Crystal, Symmetry, Case, Theory, Cell volume per atom [Å³ per atom], lab value
Cu6AlSn, Pmm2, -, optB88-vdW, 13.5, -
B6N5As, Cm, at a pressure of 4 GPa, PBEsol, 7.0, -
HfTi3O8, Cm, -, GFN1-xTB (tight binding), 11.2, -
η-Cu2In, P63/mmc, at a pressure of 10 GPa, PBE, 14.3, -
Co3Ag, Pmmm, under biaxial strain of -1.5% in the (001) plane, PBEsol, 12.0, -
Fe2CoPt3Ni2, Pmm2, under biaxial strain of +1% in the (001) plane, EAM (force field), 12.2, -
MgHfO3, I4/mcm, -, rVV10, 12.5, -
Cu2Co3Ni3, P-4m2, -, SevenNet-l3i5 (machine-learned potential), 11.1, -
double perovskite Cs2CuInBr6, -, at a pressure of 1.5 GPa, PBEsol, 29.1, -
K2O, Fm-3m, -, PBEsol, 21.3, volume = 22.22 Å³/atom (diffraction)
CoNiSi, F-43m, -, SevenNet-l3i5 (machine-learned potential), 12.8, -
PdNiGe2, Pmn21, -1% uniaxial strain parallel to [001], MACE-MPA-0 (machine-learned potential), 15.1, -
Mg2AuCd, Fm-3m, -, PBEsol, 18.5, -
Ru2PdNiSi2, P-6m2, -, PBE, 13.0, -
Zr2Al3C4, P63/mmc, under biaxial strain of +1% in the (11-20) plane, SevenNet-l3i5 (machine-learned potential), 12.3, -
TiV4Mo, F-43m, +0.8% uniaxial strain parallel to [001], PBEsol, 14.1, -
Cd2AsI, R3m, -, optB88-vdW, 33.1, -
aphthitalite (K3NaS2O8), -, at a pressure of 5 GPa, PBE, 13.6, K3NaS2O8 (P-3m1) at ambient pressure: volume = 14.59 Å³/atom (diffraction)
Pb2SnS3, I4/mmm, at a pressure of 1 GPa, LDA, 24.4, -
Sc2HfO5, Cmc21, -1.2% uniaxial strain parallel to [100], PBEsol, 13.2, -
beta-tridymite SiO2, P63/mmc, -2% uniaxial strain along [1-100], LDA, 16.8, unstrained SiO2 (P63/mmc): volume = 15.23 Å³/atom (diffraction)
Ir3Se8, R-3, -, PBEsol, 19.2, -
Eu2FeC4, Ibam, -, PBE+U, 15.4, -
SrAs2O6, P-31m, at a pressure of 8 GPa, PET-OMat-S (machine-learned potential), 12.1, -
2H-SiC, -, "P = 12 GPa, initial structure: wurtzite", PBEsol, 9.8, SiC (P63mc) at ambient pressure: volume = 10.34 Å³/atom (diffraction)
PbTe, P63/mmc, -, MACE-MPA-0 (machine-learned potential), 44.5, PbTe (Fm-3m): volume = 33.73 Å³/atom (diffraction)
InAlGa3Sb5, Pm, +1% uniaxial strain parallel to [001], PBEsol, 30.1, -
SrCaZr2O6, Imm2, -, PBE, 13.8, -
Ho2CoGa6Si4, R-3m, -, PBE, 19.0, -
MgCdZn4S6, R3m, +1% biaxial strain in the (11-20) plane, LDA, 20.2, -
Hf2ZrTaO8, Pmm2, -, PBEsol, 10.8, -
Cd3S2Se, P-3m1, -, PBE+D3(BJ), 20.9, -